- CsCu2PtCl8 (R-3, #148): r2SCAN+rVV10 site moments (Cu) 0.35 μB, site moments (Pt) -0.06 μB
- CoRhPt (C2/m): DFT (r2SCAN) site moments (Co) 2.29 μB, site moments (Rh) 0.90 μB, site moments (Pt) 0.38 μB
- CrSb$_{2}$F$_{12}$ (P-1): r2SCAN+U+rVV10 site moments (Cr) 3.16 μB
- MgCo$_{6}$GaC$_{2}$ (Fm-3m): DFT (r2SCAN) site moments (Mg) -0.06 μB, site moments (Co) 0.99 μB, site moments (Ga) -0.04 μB, site moments (C) -0.03 μB
- Ba$_{8}$RhCu$_{2}$ (C2/m): r2SCAN+rVV10 site moments (Rh) 0.06 μB
- PuOCl (P4/nmm): r2SCAN+U site moments (Pu) 4.40 μB, site moments (O) -0.04 μB
- Ce$_{3}$Pu$_{2}$O$_{9}$ (I-4m2): DFT (r2SCAN) site moments (Pu) 3.95 μB
- TiTaV$_{4}$ (F-43m): DFT (r2SCAN) site moments (Ti) 0.23 μB, site moments (V) 0.18 μB
- NaCrNpO$_{6}$ (C2/c): DFT (r2SCAN) site moments (Cr) 1.49 μB, site moments (Np) 0.23 μB
- AgPdPt2O6 (Cmmm): DFT (r2SCAN) site moments (Ag) 0.26 μB, site moments (Pd) 0.06 μB, site moments (Pt) 0.03 μB
- CaCr$_{4}$C$_{4}$ (I4/m): DFT (r2SCAN) site moments (Cr) 0.73 μB, site moments (C) -0.12 μB
- Na$_{3}$MnCr$_{2}$Te$_{6}$ (C2/m): r2SCAN+rVV10 site moments (Mn) 4.20 μB, site moments (Cr) 3.21 μB
- LiUTiS$_{4}$ (Imma): DFT (r2SCAN) site moments (U) 1.98 μB, site moments (Ti) 0.72 μB
- Ti$_{4}$BiSb (I4mm): DFT (r2SCAN) site moments (Bi) -0.04 μB
- LiAlCr$_{4}$Te$_{8}$ (F-43m): r2SCAN+rVV10 site moments (Cr) 3.14 μB
- Cu$_{2}$NiGeO$_{4}$ (Fmm2): r2SCAN+U site moments (Cu) 0.10 μB, site moments (Ni) 1.57 μB
- Sc$_{5}$Co$_{2}$Sb (I4/mcm): DFT (r2SCAN) site moments (Co) 0.98 μB
- Y$_{4}$CoAl (F-43m): DFT (r2SCAN) site moments (Co) -0.59 μB
- Ca$_{3}$CoMnO$_{6}$ (C2/c): r2SCAN+U site moments (Co) 2.55 μB, site moments (Mn) -2.58 μB
- FrPu$_{2}$Cl$_{6}$ (C2/m): r2SCAN+U site moments (Pu) 5.12 μB
- C$_{12}$H$_{14}$CuN$_{4}$O$_{4}$ (P2$_{1}$): r2SCAN+rVV10 site moments (Cu) 0.65 μB
- Na$_{8}$CmO$_{6}$ (P-1): DFT (r2SCAN) site moments (Cm) 5.64 μB
- Am$_{2}$Ti$_{2}$O$_{5}$S$_{2}$ (I4/mmm): DFT (r2SCAN) site moments (Am) 5.56 μB, site moments (S) -0.09 μB
- CuS2O6F2 (P-1): r2SCAN+U+rVV10 site moments (Cu) 0.79 μB
- In$_{2}$GaNpCl$_{6}$ (R3): r2SCAN+rVV10 site moments (Np) 3.67 μB
- C$_{8}$H$_{10}$CuN$_{8}$O$_{6}$ (P-1): r2SCAN+rVV10 site moments (Cu) 0.64 μB
- Mn5SiC (Cmcm): DFT (r2SCAN) site moments (Si) -0.08 μB, site moments (C) -0.18 μB
- manganese dioxide (R-3m): r2SCAN+U+rVV10 site moments (Mn) 2.70 μB [experiment: MnO2 (P42/mnm): ordered moment = 2.34 μB (for Mn)]
- Mn$_{3}$FePt$_{12}$ (P4/mmm): DFT (r2SCAN) site moments (Fe) 3.57 μB
- K$_{4}$CrBr$_{6}$ (C2/c): r2SCAN+U+rVV10 site moments (Cr) 3.60 μB
- Ti$_{6}$MnSe$_{2}$ (P-62m): DFT (r2SCAN) site moments (Mn) 1.92 μB
- Ba$_{3}$Mn$_{2}$ScO$_{9}$ (P-3m1): r2SCAN+U site moments (Mn) 2.54 μB